Calculations on trigonal Sn<sub>2</sub>CdSe<sub>2</sub>Te [P3m1] (+1.5% biaxial strain in the (0001) plane) with r2SCAN (remark: doubtful: the gap is so narrow that the bands may be crossed or inverted) yield a theoretical electronic band gap of 0.07 eV.
With LDA, we obtain for tetragonal Ta<sub>2</sub>ScLuO<sub>8</sub> [I-4m2] a hole eff. mass (directional harmonic avg.) of 1.441 mₑ.
With mBJ, we obtain for Cd3Zn2S4Te [R3m] a theoretical direct gap E<sub>g</sub>,dir of 1.618 eV.
With vdW-DF, we obtain for cubic VAu<sub>3</sub>Te<sub>4</sub> [P-43m] an average volume per atom of 33.0 Å³ per atom.
With PBEsol+U, we obtain for tetragonal EuFCl [P4/nmm] a net spin moment of 2.33 Bohr magnetons per atom.
With r2SCAN, we obtain for tetragonal RhGe<sub>2</sub> [I4/mcm] a density of electronic states g(E) within roughly 0.2 eV on either side of the Fermi level of 0.392 states/eV per atom, a Hill-averaged shear modulus G<sub>H</sub> of 58.16 GPa, an E<sub>VRH</sub> of 154.8 GPa, an elastic stiffness constant C<sub>11</sub> of 278.7 GPa, an elastic stiffness constant C<sub>12</sub> of 93.03 GPa and an elastic stiffness constant C<sub>13</sub> of 90.67 GPa.
With LDA, we obtain for rhombohedral ordered Mg<sub>0.5</sub>Zn<sub>0.5</sub>O [R3m] a theoretical electronic band gap of 1.66 eV. Experimentally, Mg0.5Zn0.5O (alloy, P63mc) has a band gap of 4.5 eV (film).
With PBEsol, we obtain for monoclinic Al<sub>2</sub>GaN<sub>2</sub>Sb [P2<sub>1</sub>] (remark: doubtful) a static relative permittivity of 22.5.
With MACE-MPA-0 (machine-learned potential), we obtain for rhombohedral GaIn<sub>4</sub>P<sub>3</sub>Sb<sub>2</sub> [R3m] (at 8 GPa) a softest optical mode frequency at q = 0 (negative if unstable) of 20.46 cm⁻¹.
With LDA, we obtain for AlCu [I41/amd] an average volume per atom of 12.7 Å³ per atom. In experiments on AlCu (C2/m), the volume is 14.03 Å³/atom (diffraction).
Calculations on tetragonal Cd<sub>2</sub>MgS<sub>2</sub>Se [I-4m2] with r2SCAN yield a softest optical mode frequency at q = 0 (negative if unstable) of 45.55 cm⁻¹, an average lattice thermal conductivity at 300 K of 7.118 W/m·K, a κ<sub>ph</sub>(300 K) perpendicular to the c axis of 7.988 W/m·K and a mean κ<sub>lat</sub> of the monoisotopic crystal at T = 300 K of 7.299 W/m·K.
With HSE06, we obtain for rhombohedral ordered Ga<sub>0.5</sub>Al<sub>0.5</sub>N [R3m] (+0.5% uniaxial strain along [11-20]) a theoretical direct gap E<sub>g</sub>,dir of 3.983 eV.
With PET-OMat-S (machine-learned potential), we obtain for rhombohedral AlFe<sub>2</sub>La [R-3m] (remark: without LO-TO splitting) an ω<sub>max</sub>(Γ) of 378 cm⁻¹.
With PBEsol, we obtain for tetragonal RhRuCa<sub>2</sub>Ge<sub>2</sub> [P-4m2] a ρ(300 K) of 43.4 uOhm cm.
Calculations on monoclinic Ga<sub>3</sub>RhY<sub>2</sub> [Cm] with PET-OMAD-S (machine-learned potential) yield a bulk elastic modulus of 89 GPa.
With AM05, we obtain for orthorhombic AlGa<sub>3</sub>AsP<sub>3</sub> [Pmm2] an average volume per atom of 20.8 Å³ per atom.